| Compound | Space group | Case | Theory | Result | expt. |
|---|---|---|---|---|---|
| manganese iron nitride (MnFe2N3) | Imm2 | (101) facet | r²SCAN | surface energy 1.26 J/m² | - |
| Al2SeSi | I-42d | - | diffusion Monte Carlo on cohesion (with LDA's fixed nodes, against r2SCAN) | correction by diffusion Monte Carlo to the cohesive energy -0.01 eV per atom | - |
| P2SZn4 | P43212 | - | r2SCAN+rVV10 | formation energy -0.44 eV per atom | - |
| hafnium silicide (Hf2Si) | I4/mcm | - | r²SCAN | density 11.51 g/cm³; energy above competing phases -75 meV/atom; cohesive energy 6.59 eV/atom; states at Fermi level 0.38 per eV per atom | density 11.7 g/cm³ (tetragonal, calculated from lattice constants) |
| manganese gold niobium sulfide (MnAuNbS4) | I222 | - | HSE06+D3 | largest atomic moment 4.25 μB; magnetisation 0.00 T; lead of parallel spins over the best other order -11 meV per magnetic atom | - |
| D019 Fe3Ge | - | - | r²SCAN | magnetic moment 1.91 μB per atom | saturation moment per atom 1.637 μB (hexagonal DO19, 5 K, VSM magnetometry) |
| K2O9Se2V | P212121 | - | r2SCAN+U+rVV10 | formation energy -1.55 eV per atom | - |
| bismuth iron oxide (Bi2FeO5) | Pmc21 | - | r2SCAN+U | density 7.90 g/cm³; energy above competing phases 96 meV/atom; states at Fermi level 0.13 per eV per atom | - |
| indium oxide (In2O) | P21/m | - | r²SCAN | volume 20.5 Å³ per atom | - |
| intermetallic FeRhIn6 | Pmn21 | - | r²SCAN | density 8.02 g/cm³; energy above competing phases 33 meV/atom; cohesive energy 3.23 eV/atom; states at Fermi level 0.11 per eV per atom | - |
| GeSe3 | P21/c | - | r2SCAN+rVV10 | density 4.12 g/cm³; energy above competing phases 53 meV/atom; cohesive energy 3.21 eV/atom | GeSe3 (amorphous): density 4.355 g/cm³ (293 K) |
| monoclinic BO3Y | - | - | r²SCAN | calculated band gap 5.98 eV | - |